When a neutral vacant Se site (Va_Se) in Hf₃S₅Se [P3m1, trigonal] (36-atom cell) is calculated with r²SCAN+D3(BJ) (remark: doubtful: the moment doesn't fit the electron count, so bands are partly filled on this k-mesh), the net spin moment of the cell is 1.826 μB and the largest spin moment on one atom is 0.276 μB.
When Nb₂TaK₃O₉ [Amm2, orthorhombic] is calculated with HSE06@PBE, the theoretical band gap is 3.89 eV.
When a neutral In vacancy (site 2 of 3) in In3AlO6 [R3] (40-atom cell) is calculated with PBE+D4, the theoretical widest gap near the Fermi level is 1.661 eV and the theoretical gap between filled and empty levels is 0.067 eV.
We ran DFT (PBEsol) on Ni₂Fe [I4/mmm, tetragonal] and found that its density of states within about 0.4 eV of the Fermi level is 1.019 states/eV per atom, its spin polarisation near the Fermi level is -40.35 %, its shear modulus (Hill average) is 97.68 GPa, its Young's modulus (Hill average) is 253.8 GPa, its elastic constant C11 is 371.6 GPa and its elastic constant C12 is 69.40 GPa.
When neutral antisite As on the In sublattice (As_In) (next to 3 As and 1 P) in Al₃In₂P₂As₃ [Cm, monoclinic] (30-atom cell) is calculated with PBE+D3(BJ), the theoretical widest gap near the Fermi level is 0.496 eV and the theoretical gap between filled and empty levels is 0.496 eV.
We ran PBE0@PBE on a (10-10)-oriented film of ZnO (about 11 Å thick) and found that its theoretical band gap is 3.21 eV.
When a sheet of MnC2O6 [P21/c] (2 layers) is calculated with r²SCAN+rVV10, the magnetic moment is 0.33 μB/atom.
We ran DFT (PBE) on the (11-20) surface of Ga2GeTe [R3m] (4.2 Å film) (remark: doubtful: it includes the strain energy of another functional's geometry) and found that its surface energy is 0.34 J/m2.
When the (100) surface of PbCaH4 [Pmn21] (5.4 Å film) is calculated with r2SCAN meta-GGA, the ionization potential is 4.16 eV.
We ran PBE+D3(BJ) on Ga₃InSe₄ [P2₁/m, monoclinic] and found that its electron effective mass is 0.10 m_e.
When neutral antisite Ir on the Ni sublattice (Ir_Ni) in NiPd₂IrGe₂ [P-4m2, tetragonal] (24-atom cell, from the pure elements) is calculated with DFT (PBE), the formation energy is 1.15 eV.
We ran DFT (PBE) on Fe substituting for Al (site 4 of 5) in NbMoAl10 [P312] (1 in 30) and found that its lattice constant a is 4.956 Å, its lattice constant c is 8.906 Å, its mean distance from the doped site to its 12 nearest neighbours is 2.792 Å and its change in volume per atom is -0.732 %.
When AlBN₂ [P-4m2, tetragonal] is calculated with PET-OMAD-S (machine-learned potential) (remark: doubtful: the cell and its end members may not have kept one structure), the energy of mixing from BN and AlN in the F-43m structure is 336.7 meV/atom.
We ran DFT (PBE) on a 2D sheet of ZrHf₂Se₂S₃Te and found that its energy of mixing from Hf2ZrS5Te and Hf2ZrSe5Te as such sheets is -1.728 meV/atom.
When a sheet of In3GaSe4 [Cm] (1 layer) is calculated with MACE-MPA-0+D3(BJ) (machine-learned potential), the formation energy is -0.46 eV/atom.
When As at the Si position (As_Si) (next to 5 Co and 3 Fe) in Co₃Fe₃Si₂ [R3m, rhombohedral] (25% As) is calculated with DFT (PBE), the net spin moment of the cell is 22.04 μB and the largest spin moment on one atom is 2.842 μB.
When a neutral Cu interstitial in Mo2SSeTe2 [P3m1] (24-atom cell, from the pure elements) is calculated with PBE+D3(BJ), the formation energy is 1.34 eV.
When O at the C position (O_C) (site 3 of 3) in monoclinic Nb₆C₅ [C2/m, monoclinic] (20% O) is calculated with DFT (PBEsol), the lattice constant a is 5.438 Å, the lattice constant b is 9.423 Å, the lattice constant c is 5.425 Å, the mean distance from the doped site to its 6 nearest neighbours is 2.282 Å and the change in volume per atom is -0.627 %.
When Sn substituting for Ga (site 1 of 3) in Ga3AlO6 [R3] (1 in 12) is calculated with r²SCAN+D3(BJ), the theoretical widest gap near the Fermi level is 3.627 eV and the theoretical gap between filled and empty levels is 0.000 eV. When Al0.5Ga1.5O3 (alloy, monoclinic beta, C2/m) is measured, the band gap is 5.15 eV (film, XPS energy loss onset).
When Sn substituting for Al (site 2 of 3) in Ga4Al3As7 [R3m] (1 in 9) is calculated with DFT-LDA, the theoretical widest gap near the Fermi level is 0.481 eV and the theoretical gap between filled and empty levels is 0.000 eV.
When Zn substituting for Bi in a sheet of Bi2Te3 (7.14% Zn) is calculated with r2SCAN meta-GGA, the height between the outermost atoms is 7.602 Å, the mean distance from the doped site to its 6 nearest neighbours is 3.341 Å and the change in area per atom is -0.929 %.
We ran DFT (PBEsol) on the (100) rutile HfO₂ surface (12.1 Å film) (remark: doubtful: it includes the strain energy of another functional's geometry) and found that its surface energy is 1.39 J/m2.
We ran PET-OMat-S (machine-learned potential) on Ga₂Al₂PAs₂Sb [P2, monoclinic] and found that its shear modulus (Hill average) is 37.19 GPa, its Young's modulus (Hill average) is 92.71 GPa, its highest zone-centre vibration of the computed cell is 374.4 cm⁻¹, its energy of mixing from Ga4PAs2Sb and Al4PAs2Sb in the P-42m structure is 0.872 meV/atom, its Poisson's ratio (Hill average) is 0.246 and its Vickers hardness (empirical estimate) is 5.616 GPa.
When beta-Si₃N₄ is calculated with HSE06 hybrid DFT, the theoretical band gap is 5.74 eV. As measured, Si3N4 (amorphous) has a band gap of 5.0 eV (298 K).